Calculated properties

* zirconium niobium carbide (ZrNb3C4) (Cmmm): GGA-PBEsol bulk resistivity at room temperature 22 μΩ·cm
* cubic MgO2: HSE theoretical E_g 6.2 eV; vs lab value: MgO2 (Pa-3): optical gap = 4.41 eV (nanostructure, UV-Vis absorption)
* Ta2Ti2GeSi (P4mm), [110]–[001] shear strain: +1.5%: PET-OMAD-S (machine-learned potential) ΔE vs. the undeformed cell 0.635 meV atom⁻¹, shear stress 0.893 GPa
* rock-salt BaTe (Fm-3m), +1.5% biaxial strain in the (110) plane: PET-OMat-S (machine-learned potential) lowest zone-center optical phonon frequency (negative if imaginary) 76.40 cm⁻¹, κ_l,avg (300 K) 5.043 W/(m·K), lattice thermal conductivity (κ_xx + κ_yy + κ_zz)/3 at room temperature with one isotope per element 5.157 W/(m·K)
* scandium manganese gold carbide (Sc2MnAuC) (P4/mmm): optPBE-vdW (remark: not the ground state) theoretical E_g 0.0 eV
* wurtzite-stannite Cu2ZnSiS4: HSE theoretical E_g 2.7 eV; vs lab value: optical gap = 3.25 eV (orthorhombic wurtz-stannite, optical band edge)
* ordered HgSe0.2Te0.8 (Imm2): PET-OMat-S (machine-learned potential) polycrystalline shear modulus in the Voigt-Reuss-Hill approximation 13.90 GPa, Young's modulus E in the Hill approximation 36.47 GPa, Voigt-Reuss-Hill Poisson ratio ν_VRH 0.312, longitudinal wave speed c_L in a polycrystal 2.620 km/s, transverse elastic wave velocity in the polycrystal 1.369 km/s, Debye characteristic temperature from elastic data 138.5 K
* ordered Al0.5Ga0.5Te (Cm): SG4 (remark: doubtful: it includes the strain energy of another functional's geometry) formation energy per atom -0.3 eV/atom
* Ta-Nb-Pd compound TaNb2Pd3 (P4/mmm): GGA-PBEsol electronic density of states near the Fermi level (within about 0.2 eV) 0.808 states/eV per atom, polycrystalline shear modulus in the Voigt-Reuss-Hill approximation 89.45 GPa, Young's modulus E in the Hill approximation 236.1 GPa, C11 396.9 GPa, C12 97.31 GPa, C13 155.8 GPa
* Ag2CdGeS3Se (Cm): SCAN (remark: doubtful: it includes the strain energy of another functional's geometry) formation energy per atom -0.4 eV/atom
* Mg-Y-Al-Sn compound MgYAlSn2 (P3m1): PET-OMat-S (machine-learned potential) lowest zone-center optical phonon frequency (negative if imaginary) 75.48 cm⁻¹
* In2Ga3Sb5 (R3m): GGA-PBEsol bulk modulus B 47 GPa